When AlBInN7Sc4 (No. 8) is calculated with LDA (remark: doubtful: it includes the strain energy of another functional's geometry), the ΔEf is -1.37 eV atom⁻¹. We ran RPBE on the (100) surface of beta-Ga2O3 (C2/m) (6.1 Å film) and found that its electron affinity is 4.78 eV. As measured, it has an electron affinity of 4 eV (single crystal, (100) face, photoemission spectroscopy). We ran PBEsol on AlN2Sc(11-20) surface (No. 156) (film 10.0 angstroms in thickness) and found that its average nearest-neighbor distance ⟨dNN⟩ is 1.905 Å, its film thickness t from the outermost nuclear positions is 8.590 Å and its minimum interatomic distance is 1.811 Å. When AsIn2P (No. 166) is calculated with PET-OMat-S (machine-learned potential), the frequency of the lowest Γ-point optical mode (negative values denote imaginary frequencies) is 39.36 cm⁻¹. When Pt2Si3(0001) surface (No. 194) (film 6.0 angstroms in thickness) is calculated with PBE (remark: doubtful), the near-Fermi-level density of states (DOS, window half-width ≈ 0.2 eV) is 0.364 states/eV per atom. When a cobalt-for-chromium substitution in CrN3Sr3 (No. 176) (substituted fraction x = 1/4) is calculated with PW91, the near-Fermi-level density of states (DOS, window half-width ≈ 0.4 eV) is 0.340 states/eV per atom, the electron spin polarization in an energy window around EF is -16.35 %, the total spin magnetic moment of the cell is 1.344 μ_B and the highest spin moment of any atom is 0.983 μ_B. We ran PBEsol on a neutral missing scandium atom (site 1 of 2) in InN4Sc2Y (No. 119) (+2.25% biaxial strain in the (001) plane, 32-atom supercell) (remark: doubtful: the moment doesn't fit the electron count, so bands are partly filled on this k-mesh) and found that its total spin magnetic moment of the cell is 0.800 μ_B and its highest spin moment of any atom is 0.080 μ_B. We ran PBE on L12 Au3Li(111) surface (film 4.6 angstroms in thickness) and found that its E_vac − EF is 4.50 eV. We ran rev-vdW-DF2 on BaCClNS (No. 11) and found that its Ba–neighbour distance averaged over the 11 closest atoms is 3.260 Å. When Hg4Te5Zn (No. 119) is calculated with PBE, the unit-cell edge length a is 4.641 Å, the c-axis length is 32.80 Å, the crystallographic density Dx is 7.078 g cm⁻³, the average nearest-neighbor distance ⟨dNN⟩ is 2.827 Å and the minimum interatomic distance is 2.724 Å. We ran PBE on Bi substituting for Ta in Ti2TaNbRu4 (P4/mmm) (1 in 4) (remark: doubtful: it includes the strain energy of another functional's geometry) and found that its ΔE_sub is 1.92 eV. We ran PBEsol on AlGaLa2O6 (No. 12) and found that its crystallographic density Dx is 6.953 g cm⁻³, its average nearest-neighbor distance ⟨dNN⟩ is 2.009 Å, its unit-cell edge length a is 9.371 Å, its b lattice parameter is 5.404 Å, its c-axis length is 5.450 Å and its lattice angle β of the conventional cell is 125.5 °. When AlAsGaSb (No. 156) is calculated with r2SCAN, the calculated E_gap is 0.69 eV. We ran PBEsol on NaCl-type BaTe(110) surface (film 17.5 angstroms in thickness) and found that its calculated E_gap is 1.25 eV. When the (11-20) surface of Zr2RuFeSe2 (R3m) (4.2 Å film) is calculated with PBE (remark: doubtful), the E_surf is 1.26 J m-2. We ran SevenNet-0 (machine-learned potential) on O3SiZn (No. 12) (remark: without LO-TO splitting) and found that its highest phonon wavenumber at q = 0 (without LO–TO splitting) is 893 cm⁻¹. When an arsenic-for-sulfur substitution (site 7 of 7) in S7SeSn4 (No. 6) (substituted fraction x = 1/14) is calculated with PBE+D3(BJ) (remark: doubtful), the total spin magnetic moment of the cell is 0.997 μ_B. When a sheet of WMoS3Se (Cm) (2 layers) is calculated with PBEsol, the calculated minimum vertical band gap is 1.345 eV. We ran PBE on CoPtAuCu (Pmm2) and found that its cell volume per atom is 14.3 Å3/atom. When the (100) surface of Sr2ZrTiO6 (I4/m) (8.5 Å film) is calculated with MACE-MPA-0 (machine-learned potential), the E_surf is 0.95 J m-2. When a 2D form of CaCdCl4 (No. 12) (1-layer slab) is calculated with PBE+D3, the cleaving energy is 0.26 J m-2. When a neutral antimony-on-tin antisite in Ag4In2SbSn (No. 25) (relative to the pure elements, supercell of 32 atoms) is calculated with r2SCAN+rVV10 (remark: doubtful: it includes the strain energy of another functional's geometry), the defect formation energy is 0.04 eV. We ran PBEsol on CdCu2Sn(11-20) surface (No. 187) (film 6.3 angstroms in thickness) (remark: doubtful: it includes the strain energy of another functional's geometry) and found that its E_surf is 0.91 J m-2. When O5ScSiY (No. 5) is calculated with r2SCAN+D3(BJ) (remark: doubtful: it includes the strain energy of another functional's geometry), the ΔEf is -3.65 eV atom⁻¹.